Computed values

triclinic K$_6$Ni$_5$Mn$_6$O$_{23}$ (P1, triclinic) by r2SCAN+U → atomic volume 12.7 Å3/atom
orthorhombic RbMn$_4$AsSe$_3$ (Amm2, orthorhombic) by DFT (r2SCAN) → largest atom-resolved magnetic moment 4.03 μB, magnetisation μ$_{0M}$ 0.00 T, FM stabilisation energy against the most favourable competing order -423 meV per magnetic atom
monoclinic Mn$_2$O$_3$ (C2/c, monoclinic) by r2SCAN+U+rVV10 → ΔE$_f$ -1.98 eV per atom; vs measured: Mn2O3 (cubic, Ia-3): formation enthalpy -959 kJ/mol
tetragonal LiY$_2$S$_2$F$_3$ (P4mm, tetragonal) by DFT (r2SCAN) → ΔE$_f$ -3.27 eV per atom
orthorhombic TmAu$_3$ (Pmmn, orthorhombic) by DFT-PBE → B$_0$ 111 GPa
VTcBr6 (P42/m) by r2SCAN+U+rVV10 → ρ 4.37 g/cm^3, E$_{compound}$ − E$_{competing}$ phases -4 meV/atom
tetragonal Ni$_2$O(SO$_4$) (I4$_1$/amd, tetragonal), element: Ni by PBEsol+U+V → average U value from linear response theory 7.80 eV, average intersite interaction V with the ligands from linear-response theory 0.98 eV, fraction of d character at the top of the valence band in PBEsol+U+V 14 %
UNCl (P4/nmm) by DFT-PBE → atomic volume 20.7 Å3/atom; vs measured: volume 17.97 Å³/atom (diffraction)
tetragonal Na$_2$CdSnS$_4$ (I$\bar{4}$, tetragonal) by DFT (r2SCAN) → B$_0$ 30 GPa
triclinic NaI·2H$_2$O (P$\bar{1}$, triclinic) by r2SCAN+rVV10 → ρ 2.61 g/cm^3, E$_{compound}$ − E$_{competing}$ phases -6 meV/atom, cohesive energy per atom 3.38 eV per atom; vs measured: density 2.448 g/cm³ (given as specific gravity)
monoclinic MnSbS$_2$Br (C2/m, monoclinic) by r2SCAN+rVV10 → ρ 4.67 g/cm^3, E$_{compound}$ − E$_{competing}$ phases -28 meV/atom, cohesive energy per atom 3.56 eV per atom
B20 PtAl (P2$_1$3, cubic) by r2SCAN+rVV10 → ΔE$_f$ -1.09 eV per atom; vs measured: formation enthalpy -47.95 kcal/mol (298 K)
hexagonal CsK$_2$Au$_3$Bi$_2$ (P6$_3$/mmc, hexagonal) by r2SCAN+rVV10 → ΔE$_f$ -0.38 eV per atom
LiAlSe2 (I-42d) by DFT (r2SCAN) → high-frequency dielectric constant ε$_∞$ (r2SCAN) 4.58
KY(SO4)2 (C2) by DFT (r2SCAN) → clamped-ion dielectric permittivity ε(∞) 2.51, minimum optical phonon frequency at q = 0 96 cm^-1, wavenumber of the highest vibrational mode at the Brillouin zone center with TO–LO splitting 1314 cm^-1
NaVO2 (P63/mmc) by DFT (r2SCAN) → computed band-gap energy 0.46 eV